Calculations on HfSnS3Se (Cm) with PBE+D3(BJ) yield a calculated band gap of 0.00 eV.

Calculations on SnPtTe$_{4}$ (P2/m, #10) (+2.4% uniaxial strain along [010], other dimensions held) with PBEsol yield a calculated band gap of 0.00 eV.

Calculations on cubic perovskite GeTiO$_{3}$ with revPBE yield a calculated band gap of 2.01 eV.

Calculations on FeOF (Pmn2$_{1}$, #31) (-1.2% biaxial strain in the (001) plane) with PBEsol yield a calculated band gap of 0.73 eV.

With optB88-vdW, we obtain for Co$_{2}$PdPt (P2$_{1}$/m, #11) a calculated band gap of 0.00 eV.

With HSE06@PBE, we obtain for Mg$_{4}$H$_{2}$O$_{5}$ (P$\bar{3}$m1, #164) a calculated band gap of 6.16 eV.

Calculations on cubic Rb$_{2}$S (at 1 GPa) with GW (G₀W₀@PBE) yield a calculated band gap of 3.77 eV.

With PBE0, we obtain for NdPO$_{4}$ (P6$_{2}$22, #180) a calculated band gap of 6.35 eV.

With PBE0@PBE, we obtain for Li$_{2}$CaSiO$_{4}$ (I$\bar{4}$2m, #121) a calculated band gap of 7.99 eV.

Calculations on CrHf$_{4}$NbN$_{6}$ (P$\bar{3}$m1, #164) (+1.2% uniaxial strain along [0001]) with HSEsol yield a calculated band gap of 0.00 eV.

Calculations on rutile-type SiO$_{2}$ with HSEsol yield a calculated band gap of 7.44 eV. As measured, it has an optical gap of 8.75 eV (single crystal, 290 K, optical absorption threshold).

Calculations on ordered MgS0.25Se0.25Te0.5 (Imm2) with PBEsol yield a calculated band gap of 0.93 eV.

Calculations on CdMgSSe (P3m1, #156) with PBE yield a calculated band gap of 1.20 eV.

Calculations on Ga2AlP2As (P3m1) with HSE06 yield a calculated band gap of 2.04 eV.

Calculations on alpha-BiI (started as C2/m (form 2)) with PW91 yield a calculated band gap of 0.54 eV. In the lab, BiI (C2/m) shows a band gap of 0.17 eV (roughly, a direct gap, at 80 K, by angle-resolved photoemission, on a single crystal).

With HSE06@PBE, we obtain for BaSrZr$_{2}$O$_{6}$ (Amm2, #38) (+4.5% biaxial strain in the (001) plane, other dimensions held) a calculated band gap of 4.77 eV.

With r2SCAN, we obtain for ordered Cd$_{0.5}$Zn$_{0.5}$O (P3m1, #156) (-1% biaxial strain in the (0001) plane) a calculated band gap of 0.38 eV.

Calculations on Ti2SSe3 (P-3m1) (P-3m1 order with 25% unlike pairs) with r²SCAN+rVV10 yield a calculated band gap of 0.00 eV.

With PBE, we obtain for B2 ErZn (Pm-3m) (-2% uniaxial strain along [110]) a calculated band gap of 0.00 eV.

Calculations on ordered Bi$_{2}$Se$_{1.5}$Te$_{1.5}$ (Pm, #6) (+1.5% biaxial strain in the (001) plane) with HSE06 (remark: doubtful: the k-points may have missed a band edge, or a crossing of bands) yield a calculated band gap of 1.09 eV.

With PBE, we obtain for rutile SnO2 (P42/mnm) (+0.75% uniaxial strain along [100]) a calculated band gap of 1.05 eV. In experiments on unstrained SnO2 (P42/mnm), the band gap is 3.6 eV (bulk).

Calculations on InGaO$_{3}$ (R3c, #161) (R3 order with 100% unlike pairs) with HSE06@PBE yield a calculated band gap of 2.96 eV. Experiment gives InGaO3 (β-Ga2O3 type, C2/m) a band gap of 3.3 eV (approximate).

With PBEsol, we obtain for macedonite (PbTiO$_{3}$) (+2.4% uniaxial strain along [110], other dimensions held) a calculated band gap of 1.66 eV.

With HSE06, we obtain for SnSi3 (Pmn21) (+5.4% shear strain between [010] and [100]) a calculated band gap of 0.57 eV.

With LDA, we obtain for Pb$_{2}$ZrSnO$_{6}$ (Fm$\bar{3}$m, #225) (on the lattice of Ba2ZrSnO6) a calculated band gap of 2.45 eV.

With HSE06@PBE, we obtain for ordered Sn$_{0.25}$Si$_{0.75}$O$_{2}$ (Fmm2, #42) a calculated band gap of 5.45 eV.

With PBEsol, we obtain for BaSnS$_{2}$ (R$\bar{3}$m, #166) (on the lattice of PbSnS2) a calculated band gap of 0.86 eV. In experiments on unstrained BaSnS2 (monoclinic, P21/c), the band gap is 2.4 eV.

Calculations on ZrOs2 (P63/mmc) (+1.2% biaxial strain in the (0001) plane) with PBEsol yield a calculated band gap of 0.00 eV. Experimentally, unstrained ZrOs2 (C14, P63/mmc) has a band gap of 0 eV (a metal, no gap).

Calculations on Al4Sb3P (P-43m) with revTPSS yield a calculated band gap of 0.92 eV.

With HSE06@PBE, we obtain for cubic CsSnBr3 (Pm-3m) a calculated band gap of 0.79 eV.

Calculations on GdFe5 (P6/mmm) with r²SCAN+rVV10 yield a calculated band gap of 0.00 eV.

With PBE, we obtain for PbCdO$_{2}$ (P4/nmm, #129) a calculated band gap of 1.23 eV.